DFT results

| Compound | Space group | System | Method | Result | measured |
|---|---|---|---|---|---|
| Sn₃SSe₂ | No. 164 | under 3 GPa | DFT (PBEsol) | change in cell volume -4.617 % | - |
| PbCdTe₂ (lead cadmium telluride) | No. 12 | - | DFT (PBEsol) | formation enthalpy -0.31 eV atom⁻¹ | - |
| InAlO₃ (indium aluminum oxide) | No. 146 | - | PBE0@PBE | calculated smallest direct gap 4.940 eV | - |
| β-gallium selenide | No. 194 | - | PBE0@PBE | calculated smallest direct gap 2.256 eV | smallest direct gap = 1.97 eV (powder, diffuse reflectance) |
| InAlPAs | No. 160 | - | DFT (PBEsol) | volume 24.0 Å³ per atom | - |
| HfOHCl | No. 25 | - | MS2 | calculated bandgap energy 0.00 eV | - |
| tetragonal lead titanate | No. 99 | uniaxially strained by +3% along [100], zero transverse strain | DFT (PBE) | lowest Γ-point phonon frequency excluding acoustic modes (imaginary reported as negative) 90.05 cm^-1 | - |
| Sr-Tl compound SrTl | No. 221 | biaxial ε∥ = -1.2%, (001) plane | DFT (PBE) | lowest Γ-point phonon frequency excluding acoustic modes (imaginary reported as negative) 87.90 cm^-1 | - |